1. Al3CuPt2Y3 in P-62m, no. 189: r2SCAN meta-GGA volume 19 Å³/atom
2. ordered Ge0.25Si0.75 in P2/m, no. 10: HSE06 hybrid DFT (remark: without LO-TO splitting) top optical phonon 512 cm-1; vs lab value: Ge0.25Si0.75 (diamond-type random alloy, Fd-3m): highest zone-centre phonon = 502 cm⁻¹ (film, 300 K, Raman scattering)
3. Mn5Fe3N2 in I4/mmm: HSE06 hybrid DFT density of states within about 0.4 eV of the Fermi level 0.202 states/eV per atom, spin polarisation near the Fermi level -48.38 %, largest spin moment on one atom 3.526 μB, energy of mixing from Mn4N and Fe4N in the Pm-3m structure -104.2 meV/atom
4. PSc2Se in P4/mmm, no. 123: r2SCAN meta-GGA elastic Debye temperature 481.9 K
5. NTi2Zn in C2/m, no. 12: HISS theoretical band gap 0.0 eV
6. NbRuNiCu in P-1: r2SCAN meta-GGA density of states within about 0.4 eV of the Fermi level 0.389 states/eV per atom
7. AsSc2Te in P6_3/mmc, no. 194: TM volume 22 Å³/atom
8. Co4IrNb in F-43m, no. 216: HSE06 hybrid DFT net moment 1.3 μB/atom
9. Ag2Au2SbSn in R3m, no. 160: r2SCAN+SOC energy of formation 0.0 eV/atom
10. TaRu2In in Fm-3m: r2SCAN meta-GGA (remark: without LO-TO splitting) top optical phonon 231 cm-1
11. InAl3As2Sb2 in R3m, at 6 GPa: DFT-LDA lowest optical phonon at the zone centre (negative if imaginary) 35.79 cm⁻¹
12. Ca2ISb in R-3m, no. 166: DFT (PBEsol) bulk modulus 28 GPa
13. MgSb2Sr2 in Cmc2_1, no. 36: PET-MAD-S 1.6 (machine-learned potential) (remark: without LO-TO splitting) top optical phonon 254 cm-1
14. NiPd2 in I4/mmm, no. 139: vdW-DF-C09 density of states within about 0.2 eV of the Fermi level 1.544 states/eV per atom, mean Fermi velocity 2.752 10⁵ m/s, spin polarisation near the Fermi level -72.20 %, largest spin moment on one atom 0.869 μB
15. AsB2N in P-4m2, no. 115, external pressure of 2 GPa: DFT-LDA (remark: without LO-TO splitting) top optical phonon 856 cm-1
16. S3Se5Sn3Ti in P3m1, no. 156: r2SCAN+D3(BJ) lowest optical phonon at the zone centre (negative if imaginary) 15.62 cm⁻¹
17. CaO6SrTi2 in Imm2, no. 44: r2SCAN meta-GGA (remark: doubtful: the cell and its end members may not have kept one structure) energy of mixing from CaTiO3 and SrTiO3 in the Imma structure 9.968 meV/atom
18. GaInSSe2 in Cc, no. 9: r2SCAN meta-GGA static permittivity 8
19. cubic F2Hg: PET-MAD-S 1.6 (machine-learned potential) volume 14 Å³/atom; vs lab value: volume = 14.17 Å³/atom (diffraction)
20. LaO3Y in P3m1, no. 156, -2.25% (0001) biaxial strain: r2SCAN meta-GGA volume 15 Å³/atom
21. LiMgPdSn-type CoFeMnSi: MACE-MPA-0 (machine-learned potential) shear modulus (Hill average) 112.6 GPa, Young's modulus (Hill average) 280.6 GPa, elastic constant C11 274.3 GPa, elastic constant C12 138.4 GPa, elastic constant C44 158.1 GPa, Poisson's ratio (Hill average) 0.245
22. AsCd2P2SbSn2 in C2, no. 5: HSE06 hybrid DFT hole mass (harmonic mean over directions) 0.103 m_e, energy of mixing from Cd2Sn2As3Sb and Cd2Sn2P3Sb in the C2 structure 5.544 meV/atom
23. ZnRu2B2 in P4/mbm: r2SCAN meta-GGA volume 10 Å³/atom
24. YRh2GeAs in I4mm: MACE-MPA-0 (machine-learned potential) elastic constant C44 29.39 GPa, Poisson's ratio (Hill average) 0.346, longitudinal speed of sound in a polycrystal 4.678 km/s, transverse speed of sound in a polycrystal 2.268 km/s, elastic Debye temperature 290.9 K
25. Al2CuIr2NiTi2 in P-4m2, no. 115: r2SCAN meta-GGA phonon-limited resistivity at 300 K 58 μΩ cm
26. Hf2N4Ti3 in P-3m1, no. 164: vdW-DF-cx (remark: doubtful: it includes the strain energy of another functional's geometry) energy of formation -2.0 eV/atom
27. FeV2 in P-3m1, no. 164, external pressure of 7.5 GPa: DFT-LDA volume 11 Å³/atom
28. CdF6Si in R-3, no. 148: HSE06 hybrid DFT energy of formation -3.0 eV/atom
29. AuLiMgZr in F-43m, no. 216: SCAN+rVV10 volume 17 Å³/atom
30. CuGeSiZr in P4/nmm, no. 129: DFT-LDA theoretical band gap 0.0 eV
31. AlNaSe2SnTe2 in C2, no. 5: DFT (PBEsol) volume 32 Å³/atom
32. ordered AlP0.5Sb0.5 in R3m, no. 160, external pressure of 1 GPa: r2SCAN meta-GGA volume 24 Å³/atom